DFT results

BEEF-vdW predicts that tetragonal barium titanium oxide (space group P4mm, no. 99) has a theoretical band gap of 1.8 eV. In experiments on it, the band gap is 3.3 eV (perovskite, approximate).

r2SCAN+D4 predicts that BaCoF$_4$ (space group Cmc2$_1$, no. 36) has a spin moment of Co of 2.56 μB. Experiment gives BaCoF4 (Cmc21) an ordered moment of 3.4 μB (for Co, 4.7 K).

DFT-LDA gives tungsten a bulk modulus of 339 GPa. When it is measured, the bulk modulus is 310 GPa (bcc).

HSE06+D3 gives Cr2GaC (space group P63/mmc) a spin moment of Cr of 2.17 μB.

GGA-PBEsol gives AgPd(IO$_3$)$_3$ (space group P-1, no. 2) (remark: it relaxed far from the starting structure) a formation energy of -0.3 eV/atom.

vdW-DF3-opt2 predicts that spinel CuRh$_2$S$_4$ (space group Fd-3m, no. 227) has a lattice constant a of 9.805 Å. In the lab, CuRh2S4 (Fd-3m) shows a = 9.79 Å (cubic spinel, ceramic, X-ray diffraction).

HSE06+D3 predicts that chromium(II) orthosilicate (space group Fddd, no. 70) (remark: D3 may have made this false) has a theoretical band gap of 3.9 eV.

r²SCAN gives Tl$_2$TeI$_6$ (space group P2$_1$/c, no. 14) a cohesive energy of 1.99 eV per atom.

BLYP predicts that Ba2 Cu1 O6 Te1 (space group C2/m, no. 12) (remark: it relaxed far from the starting structure) has a highest phonon at Γ with LO-TO splitting of 621 cm⁻¹.

HSEsol gives gadolinium monosilicide (space group Pnma, no. 62) a spin moment of Gd of 7.18 μB.

r2SCANh gives Na2WO4 (space group Fd-3m) (remark: of the electrons alone, at long wavelengths) a refractive index of 1.64 and a birefringence of 0.000. Experimentally, it has a refractive index of 1.679 (powder, at 589 nm, grain immersion).

r2SCAN+rVV10 gives bixbyite-type thulium sesquisulfide a lattice constant a of 12.438 Å. Experiment gives it a = 12.489 Å (diffraction).

GGA-PBE predicts that perovskite barium tin oxide has an elastic constant C33 of 251 GPa, an elastic constant C44 of 89.7 GPa and an elastic constant C66 of 89.7 GPa.

HSE06+D3 gives alpha-K$_2$Hg$_3$Sn$_2$S$_8$ a formation energy of -0.7 eV/atom.

r2SCAN-L predicts that FeB-type hafnium monosilicide has a volume of 17 Å³/atom. In experiments on HfSi (Pnma), the volume is 16.97 Å³/atom (diffraction).

HSE06+D3 gives cubic double perovskite barium magnesium tungstate a theoretical band gap of 4.5 eV.